First-principles data

evGW0 from r2SCAN gives ZnBeSi2N4 (space group Pc) a lowest direct quasiparticle bandgap at the evGW₀ level of 6.88 eV.
evGW0 from r2SCAN gives Ba2SrIn2O6 (space group I4/mmm) a lowest direct quasiparticle bandgap at the evGW₀ level of 3.50 eV.
evGW0 from r2SCAN gives HfZr3O8 (space group P1) a lowest direct quasiparticle bandgap at the evGW₀ level of 6.35 eV.
evGW0 from r2SCAN predicts that RuIn3 (space group P42/mnm) has a lowest direct quasiparticle bandgap at the evGW₀ level of 0.90 eV.
evGW0 from r2SCAN predicts that Ag2HgGeTe2Se2 (space group C2) has a lowest direct quasiparticle bandgap at the evGW₀ level of 0.52 eV.
evGW0 from r2SCAN gives Ti3Sn5S12 (space group Pm) a lowest direct quasiparticle bandgap at the evGW₀ level of 1.28 eV.
When SrTiN2 (P4/nmm) is measured, the band gap is 1.63 eV (polycrystal, optical absorption edge). evGW0 from r2SCAN predicts that SrTiN2 (space group P4/nmm) has a lowest direct quasiparticle bandgap at the evGW₀ level of 2.34 eV.
evGW0 from r2SCAN predicts that TaBO4 (space group I41/amd) has a lowest direct quasiparticle bandgap at the evGW₀ level of 5.94 eV.
evGW0 from r2SCAN gives chalcopyrite MgSnP2 a lowest direct quasiparticle bandgap at the evGW₀ level of 2.38 eV.
evGW0 from r2SCAN predicts that Hg2BeTe3 (space group Cmc21) has a lowest direct quasiparticle bandgap at the evGW₀ level of 1.34 eV.
Experimentally, Mg3N2 (Ia-3) has a band gap of 2.8 eV. evGW0 from r2SCAN gives cubic Mg3N2 a lowest direct quasiparticle bandgap at the evGW₀ level of 3.44 eV.
evGW0 from r2SCAN gives NaYTe2 (space group R-3m) a lowest direct quasiparticle bandgap at the evGW₀ level of 3.70 eV.
evGW0 from r2SCAN predicts that Zn3Mo2O9 (space group P21/m) has a lowest direct quasiparticle bandgap at the evGW₀ level of 6.01 eV.
evGW0 from r2SCAN predicts that MgHfO3 (space group R3c) has a lowest direct quasiparticle bandgap at the evGW₀ level of 7.97 eV.
Experiment gives Al4SiC4 (P63mc) a smallest direct gap of 3.2 eV (hexagonal wurtzite-type Al4SiC4, phase modulated spectroscopic ellipsometry). evGW0 from r2SCAN gives alpha-Al4SiC4 a lowest direct quasiparticle bandgap at the evGW₀ level of 3.00 eV.
As measured, Zn0.75Mg0.25S (alloy, P63mc) has a band gap of 3.95 eV (film, 300 K, optical transmission). evGW0 from r2SCAN predicts that MgZn3S4 (space group P-43m) has a lowest direct quasiparticle bandgap at the evGW₀ level of 4.24 eV.